Computed values

At the DFT (PBEsol) level, tetragonal TiCr2Pd9 (space group P4/mmm, tetragonal) shows an average DOS within approximately ±0.4 eV of the Fermi level of 0.952 states/eV per atom, a spin polarisation of the electronic states near the Fermi level of 48.18 %, a Voigt–Reuss–Hill shear modulus of 83.47 GPa, a modulus of elasticity (Hill average) of 218.9 GPa, an elastic tensor component C11 of 260.9 GPa and an elastic tensor component C12 of 166.1 GPa.

According to rev-vdW-DF2, trigonal HfMo2Se8 (space group P-3m1, trigonal) has a formation enthalpy of -0.22 eV atom⁻¹.

At the SevenNet-l3i5 (machine-learned potential) level, orthorhombic LiAu4 (space group Immm, orthorhombic) (remark: without LO-TO splitting) shows an ω_max(Γ) of 362 cm⁻¹.

At the PBEsol+DMFT level, Ti2WMoCo8 (space group P3m1) (+5.4% shear strain between [0001] and [1-100]) shows a highest long-lived on-site d-electron moment in the paramagnetic (PM) phase of 0.407 μ_B, a maximum instantaneous local moment of a d shell of 1.792 μ_B and a mass enhancement factor of 1.511.

According to HSE06 hybrid DFT, 1T-SnSe2 (space group P-3m1) has a calculated lowest direct bandgap of 1.867 eV and a median of the optical transition energies of 4.728 eV. In the lab, it shows a smallest direct gap of 1.62 eV (CdI2 type, single crystal, 300 K, forbidden direct transitions, optical absorption edge).

At the rVV10 level, monoclinic C14H24N2NiO15P4 (space group C2/c, monoclinic) (under an applied pressure of 1 GPa) shows a magnetic moment per atom of 0.03 Bohr magnetons per atom.

According to BEEF-vdW, trigonal RhSeBr (space group P3m1, trigonal) (using the RhTeBr cell parameters) has a bulk modulus B0 of 13 GPa.

According to HSE06 hybrid DFT, monoclinic MgHgZnCdS4 (space group Cm, monoclinic) has an average volume per atom of 23.4 A^3/atom.

According to DFT (PBEsol), trigonal Rh2Al2Si (space group P-3m1, trigonal) (using the Co2Al2Si cell parameters) has a calculated bandgap energy of 0.00 eV.

At the r2SCAN meta-GGA level, orthorhombic Li2CdGeSe2Te2 (space group Fmm2, orthorhombic) shows an average volume per atom of 27.7 A^3/atom.

At the PBEsol+D3(BJ) level, stannite-type CZGeS shows an average volume per atom of 17.8 A^3/atom.

According to DFT (PBEsol), CdZrF6 (space group P-31c) has an average volume per atom of 16.3 A^3/atom.

According to DFT (PBEsol), tetragonal Hf4ZrN4 (space group I4/m, tetragonal) (-1.5% isotropic strain within the (001) plane) has an energy relative to the unstrained structure of 8.155 meV per atom and an avg. in-plane stress (+ = tension) of -6.826 GPa.

According to DFT (PBEsol), orthorhombic BaCaPb (space group Pnma, orthorhombic) has an average volume per atom of 37.5 A^3/atom.

According to r2SCAN meta-GGA, rhombohedral CdGa4Sb4Se (space group R3m, rhombohedral) has a harmonic average of the effective mass of holes over crystal directions of 0.066 m0.

According to PET-OMat-S (machine-learned potential), orthorhombic MoPd2 (space group Cmcm, orthorhombic) has a formation enthalpy of -0.10 eV atom⁻¹.

According to LDA (VWN), orthorhombic Mn3Al2Ge (space group Cmmm, orthorhombic) has an average DOS within approximately ±0.2 eV of the Fermi level of 0.608 states/eV per atom, a spin polarisation of the electronic states near the Fermi level of -42.71 % and a largest local magnetic moment (spin contribution) of 2.123 μ_B.

According to r2SCAN+D3(BJ)+SOC, C6H4BCl3N2Te (space group C2/m) has an average volume per atom of 14.7 A^3/atom.

At the r2SCAN meta-GGA level, 6H-ZnS (space group P63mc) (-3% uniaxial strain along [11-20]) shows an average volume per atom of 19.3 A^3/atom. In the lab, unstrained ZnS (16-layer polytype, P63mc) shows a volume of 19.78 Å³/atom (diffraction).

At the PBEsol+DMFT level, tetragonal BaMnAlIn2 (space group P4/mmm, tetragonal) shows a highest long-lived on-site d-electron moment in the paramagnetic (PM) phase of 0.999 μ_B, a maximum instantaneous local moment of a d shell of 2.234 μ_B and a mass enhancement factor of 1.741.

According to OFR2, orthorhombic V6Ni3Pt (space group Amm2, orthorhombic) (under an applied pressure of 12 GPa) has an average DOS within approximately ±0.2 eV of the Fermi level of 0.914 states/eV per atom.

According to DFT (PBEsol), monoclinic Ge2Se5 (space group C2/m, monoclinic) has an average volume per atom of 24.2 A^3/atom.

According to PET-MAD-S 1.6 (machine-learned potential), tetragonal RuRh2In3 (space group I4/mmm, tetragonal) (I4/mmm-ordered, unlike-pair fraction 67%) has a transverse sound velocity vt of the polycrystalline aggregate of 2.595 km/s and a θD from the mean sound velocity of 338.7 K.

At the r2SCAN meta-GGA level, trigonal SrPt2O6 (space group P-31m, trigonal) shows a bulk modulus B0 of 100 GPa.